S1 Se1 Zn2 (space group P3m1), ε$_{biax}$ = -1.2% in the (0001) plane / PBEsol / cell volume per atom 20.4 Å³/atom
Cd2 S6 Se1 Zn5 (space group R3m) / SevenNet-l3i5 (machine-learned potential) / cell volume per atom 22.3 Å³/atom
Mn2 N2 Ni3 Pd3 (space group P4mm), under uniaxial strain of +1.6% in the [001] direction / SevenNet-l3i5 (machine-learned potential) / cell volume per atom 12.5 Å³/atom
hafnium silicate (HfSiO$_4$) (space group P2) / r2SCAN / cell volume per atom 15.3 Å³/atom; vs lab value: HfSiO4 (I41/amd): volume 10.73 Å³/atom (diffraction)
quartz (silica) (space group P3$_1$21), ε$_{biax}$ = +2% in the (0001) plane / rev-vdW-DF2 / cell volume per atom 12.7 Å³/atom; vs lab value: unstrained SiO2 (P3221): volume 12.56 Å³/atom (298 K, diffraction)
As2 Ga2 In3 P3 (space group R3m) / r2SCAN+D4 / cell volume per atom 24.3 Å³/atom
Ba1 S6 Sr1 Ti2 (space group P$\bar{6}$m2) / PBE / cell volume per atom 22.7 Å³/atom
Li2Mn3SeO8 (space group R-3m) / PBE+U / cell volume per atom 11.2 Å³/atom
Cu1 O2 Pb1 (space group P4/mmm) / LDA / cell volume per atom 13.0 Å³/atom
HCdOCl (space group P63mc) / PBEsol / cell volume per atom 14.7 Å³/atom; vs lab value: volume 14.87 Å³/atom (diffraction)
WRuN (space group P4/nmm), +1.2% uniaxial strain along [100] / PET-OMat-S (machine-learned potential) / cell volume per atom 11.7 Å³/atom
O6 Sn1 Sr2 Ti1 (space group I4/m), at p = 4 GPa / SevenNet-0 (machine-learned potential) / cell volume per atom 12.7 Å³/atom
Ag2 Ba1 Se4 Ti1 (space group I222), ε$_{biax}$ = -2% in the (010) plane / PBE / cell volume per atom 27.9 Å³/atom
Br3 Cs2 I3 Pb2 (space group Cmmm), ε$_{biax}$ = +0.75% in the (010) plane / PBEsol / cell volume per atom 45.5 Å³/atom
PtNi2Al3 (space group Fmm2), +2.4% uniaxial strain along [100] / CHGNet 0.3.0 (machine-learned potential) / cell volume per atom 13.8 Å³/atom
Ag1 As2 Cu1 S2 (space group Pmc2$_1$) / PET-OMAD-S (machine-learned potential) / cell volume per atom 20.7 Å³/atom
CuAu-ordered Ga$_2$SbAs (space group P$\bar{4}$m2), at p = 4 GPa / MACE-MPA-0 (machine-learned potential) / cell volume per atom 25.0 Å³/atom
HfSnN2F2 (space group P-4m2) / rVV10 / cell volume per atom 12.4 Å³/atom
HfGe2 (space group Cmcm), +0.5% biaxial strain in the (001) plane / PBEsol / cell volume per atom 17.6 Å³/atom; vs lab value: unstrained HfGe2 (Cmcm): volume 18.03 Å³/atom (diffraction)
Pd2TeSeS2 (space group P21), at 2 GPa / rVV10 / cell volume per atom 21.0 Å³/atom
SnCd2Zn3O6 (space group P3m1) / PET-OMat-S (machine-learned potential) / cell volume per atom 14.9 Å³/atom
CuCrO2 (space group R-3m) / PET-OMat-S (machine-learned potential) (remark: not the ground state) / cell volume per atom 11.5 Å³/atom; vs lab value: volume 10.91 Å³/atom (diffraction)
Mo1 S3 Se1 W1 (space group Cm) / PBE+D3(BJ) / cell volume per atom 17.9 Å³/atom
B6N5As (space group P-6m2) / rev-vdW-DF2 / cell volume per atom 10.7 Å³/atom